Simulation summary

SnGe$_{4}$Si (space group #156) was studied in DFT-PBE, where its formation energy equals 0.07 eV/atom.

Within DFT (r2SCAN), CoCrSi$_{2}$ (space group #4) is found to have a DOS within ~0.2 eV of E$_{F}$ of 0.476 states/eV per atom, a spin polarisation in the vicinity of the Fermi level of -32.77 % and a maximum local spin moment of 0.844 μB.

Within mBJ, the point defect Se$_{Sb}$ in Al$_{5}$As$_{3}$Sb$_{2}$ (space group #5) (1 of 6 replaced) is found to have a calculated maximum gap around the Fermi energy of 1.922 eV and a calculated energy of the lowest unoccupied state relative to the highest occupied state of 0.000 eV.

The (1 1 0) face of tungsten (4.5 Å thick layer) was studied in DFT-PBE, where its work function φ equals 4.67 eV. Measurements on the (110) surface of W (Im-3m) find a work function of 5.25 eV (bcc, (110) face, thermionic emission).

The (11$\bar{2}$0) face of Hg$_{2}$SeTe (space group #156) (4.4 Å thick layer) was studied in DFT (LDA), where its electron affinity equals 3.97 eV.

Within DFT (r2SCAN), SrCaPd$_{2}$In (space group #9) is found to have a formation energy of -0.73 eV/atom.

The (1 1 0) face of molybdenum (6.7 Å thick layer) was studied in MACE-MPA-0 (machine-learned potential), where its surface energy per unit area equals 2.83 J/m². In the lab, Mo (Im-3m) shows a mean surface energy of 1.96 J/m² (at melting point).

SrPbHfTiO$_{6}$ (space group #82) was studied in DFT-PBEsol, where its mean atomic volume equals 12.8 Å^3/atom.

A neutral F interstitial in Ga2ScN3 (space group P63mc) (48-atom cell) was studied in DFT-PBE, where its largest host-atom relaxation distance equals 0.130 angstrom.

In$_{4}$GaP$_{5}$ (space group #160) was studied in PET-OMat-S (machine-learned potential), where its shear modulus (VRH average) equals 33.05 GPa, its E$_{VRH}$ equals 83.80 GPa, its single-crystal elastic constant C11 equals 109.0 GPa, its single-crystal elastic constant C12 equals 38.15 GPa, its single-crystal elastic constant C13 equals 31.00 GPa and its single-crystal elastic constant C33 equals 123.7 GPa.

Within DFT (r2SCAN), the point defect Sb$_{Si}$ in PbSiGe$_{2}$ (space group #115) (1 of 8 replaced) is found to have a DOS within ~0.4 eV of E$_{F}$ of 0.148 states/eV per atom.

The neutral point defect V$_{Si}$ (next to 2 Ge, 3 Mo, 3 Si and 2 W) in W$_{2}$MoGe$_{2}$Si$_{4}$ (space group #42) (27-atom cell, chemical potentials of the pure elements) was studied in DFT (LDA) (remark: doubtful: it includes the strain energy of another functional's geometry), where its defect formation energy equals 2.86 eV.

Within DFT-PBE, the (11-20) surface of BaAlSiH (space group P3m1) (6.5 Å film) (remark: doubtful: it includes the strain energy of another functional's geometry) is found to have a surface energy per unit area of 0.81 J/m².

Within DFT (LDA), a vanadium-on-tin substitution (next to 3 S and 3 Se) in Sn$_{2}$S$_{3}$Se (space group #156) (1 of 8 replaced) (remark: doubtful: it includes the strain energy of another functional's geometry) is found to have a ΔE$_{sub}$ of -0.74 eV.

Within DFT-PBE, a neutral C-on-Ge antisite in Si2CGe (space group P-4m2) (32-atom cell) is found to have an average outward displacement of the defect's nearest neighbors of -0.351 angstrom and a largest host-atom relaxation distance of 0.356 angstrom.

MgGeO3 (space group C2/m) was studied in DFT-PBEsol, where its lowest optical phonon frequency at Γ (imaginary shown as negative) equals 136.1 cm⁻¹ and its relative permittivity ε$_{r}$ (electronic contribution, averaged over directions) equals 3.686.

A sheet of In5GaSe6 (space group Cm) (2 layers) was studied in HSE06@PBE, where its calculated E$_{g}$ (direct) equals 1.767 eV.

GeSi$_{2}$ (space group #12) was studied in mBJ, where its calculated maximum gap around the Fermi energy equals 1.079 eV and its calculated energy of the lowest unoccupied state relative to the highest occupied state equals 1.079 eV.

Within PET-MAD-S 1.6 (machine-learned potential), HfScZr$_{2}$Cu$_{4}$Si$_{8}$ (space group #107) is found to have a formation energy of -0.50 eV/atom.

CoCu (space group #187) was studied in DFT-PBEsol, where its mean atomic volume equals 10.9 Å^3/atom.

Within DFT (LDA), FeNiB (space group #69) is found to have a DOS within ~0.2 eV of E$_{F}$ of 1.018 states/eV per atom, a spin polarisation in the vicinity of the Fermi level of -25.64 % and a maximum local spin moment of 1.059 μB.

A neutral V-on-Zr antisite in C15 ZrV2 (space group Fd-3m) (24-atom cell, V-rich) was studied in DFT (r2SCAN), where its defect formation energy equals 0.57 eV.

Within WC, the (110) surface of zinc-blende GaP (space group F-43m) (5.8 Å film) is found to have an ionisation energy of 5.41 eV. In the lab, it shows an ionisation energy of 5.98 eV (single crystal, (110) face, 1x1 surface).

A neutral In vacancy in Y2ScInN4 (space group R3m) (32-atom cell, from the pure elements) was studied in DFT-PBEsol, where its defect formation energy equals 5.27 eV.

A neutral Ge interstitial in Si3CGe2 (space group Cm) (36-atom cell, from the pure elements) was studied in DFT (r2SCAN) (remark: doubtful: it includes the strain energy of another functional's geometry), where its defect formation energy equals 2.56 eV.

The (1 1 0) face of TiVN$_{2}$ (space group #123) (4.1 Å thick layer) was studied in DFT-PBEsol, where its DOS within ~0.2 eV of E$_{F}$ equals 0.846 states/eV per atom.

Cd substituting for In (11-fold site) in Ag3In4 (space group Amm2) (25% Cd) was studied in PW91, where its DOS within ~0.4 eV of E$_{F}$ equals 0.321 states/eV per atom.

The (1 0 0) face of VCoCu (space group #107) (7.5 Å thick layer) was studied in DFT-PBE, where its surface energy per unit area equals 2.48 J/m².

Within MACE-MPA-0 (machine-learned potential), SnSiS2Se2 (space group C2) is found to have a mean atomic volume of 28.2 Å^3/atom.

Within r2SCAN+rVV10, the (10$\bar{1}$0) face of magnesium sulfide (space group #186) (10.5 Å thick layer) is found to have an ionisation energy of 4.49 eV.

The (1 0 0) face of R-niobium pentoxide (space group #12) (19.4 Å thick layer) was studied in revPBE, where its surface energy per unit area equals 0.56 J/m².

Within DFT-PBE, the (100) surface of GeSi3 (space group C2/m) (12.7 Å film, hydrogen-capped) is found to have an electron affinity of 3.74 eV.